Calculated properties

[GGA-PBE] orthorhombic ZnGePAs [I212121]: formation energy per atom = -0.19 eV per atom
[PBE0@PBE] WSe2, sheet: computed direct gap Eg,dir = 2.868 eV
[GLLB-SC] tetragonal BaSnHf2O6 [P4/mmm], under 10 GPa pressure: me* = 0.76 m_0
[HSE06@PBE] Sb2SeTe2, sheet, +0.8% biaxial strain in its plane: computed Eg = 1.12 eV
[GGA-PBE] hexagonal LaI3 [P63/m]: volume per atom = 41.5 Å^3/atom
[PW91] tetragonal CoIr [P4/mmm]: average DOS within approximately ±0.4 eV of the Fermi level = 1.379 states/eV per atom, spin polarisation of the electronic states near the Fermi level = -6.72 %, maximum spin magnetic moment on a single atom = 0.947 μB
[GLLB-SC] SnSiO4 [P21/c], +1.2% biaxial strain in the (001) plane: me* = 0.35 m_0
[MACE-MPA-0 (machine-learned potential)] tetragonal Sr2PbNbO6 [P4mm] (remark: without LO-TO splitting): highest-frequency Γ mode without LO–TO splitting = 759 cm⁻¹
[GGA-PBEsol] cubic RbSnBr3 [Pm-3m] (remark: doubtful: the gap is so narrow that the bands may be inverted): mh* (harmonic average over directions) = 0.024 m_0
[optB88-vdW] B1 AgF: volume per atom = 15.4 Å^3/atom; vs experimental value: volume = 14.89 Å³/atom (diffraction)
[LAK] rhombohedral Cd7S4Se3 [R3m]: computed direct gap Eg,dir = 1.401 eV
[GGA-PBEsol] hexagonal BaAuBi [P63/mmc]: volume per atom = 31.6 Å^3/atom; vs experimental value: volume = 31.84 Å³/atom (diffraction)